First-principles data

When ordered MoSe₁.₂₅S₀.₇₅ (Cm) is calculated with r2SCAN+D3(BJ) (remark: doubtful), the conduction-band effective mass is 0.66 mₑ.
When a Ni dopant on a Li site in BiHf₂LiO₆ (R3) (site fraction 1/4) is calculated with BLYP, the total magnetic moment per cell is 1.001 μB and the maximum spin magnetic moment on a single atom is 1.021 μB.
When the (11-20) surface of NaKCl2 (R-3m) (4.3 Å film) is calculated with GGA-PBE, the specific surface energy is 0.2 J m⁻².
We ran LAK on an O dopant on a C site (next to 2 Hf, 2 Nb and 2 Ta) in C₄HfNb₂Ta (Cmmm) (with 12.5% oxygen) and found that its average DOS within approximately ±0.4 eV of the Fermi level is 0.266 states/eV per atom.
When shandite (Ni₃Pb₂S₂) is calculated with GGA-PBE, the mean atomic volume is 18 Å³ per atom. In experiments on Ni3Pb2S2 (R-3m), the volume is 17.51 Å³/atom (diffraction).
We ran revTPSS on CoNiSi4 (R-3m) and found that its average DOS within approximately ±0.4 eV of the Fermi level is 0.185 states/eV per atom.
We ran MACE-MPA-0 (machine-learned potential) on ordered Hf₀.₇₅Zr₀.₂₅STe (Cm) (remark: doubtful: it includes the strain energy of another functional's geometry) and found that its formation energy is -1.2 eV atom⁻¹.
We ran LDA on a (010)-oriented surface of AsGaIn₂Sb₂ (Imm2) (19.9 Å slab) (remark: doubtful: the k-points may have missed a band edge, or a crossing of bands) and found that its CBM depth below vacuum is 4.6 eV.